Simulation summary

Task: estimate the r2SCAN meta-GGA result for YbHg2 (P6/mmm, #191).
Answer: volume 24.4 Å³ per atom
In experiments on YbHg2 (P-3m1), the volume is 24.45 Å³/atom (diffraction).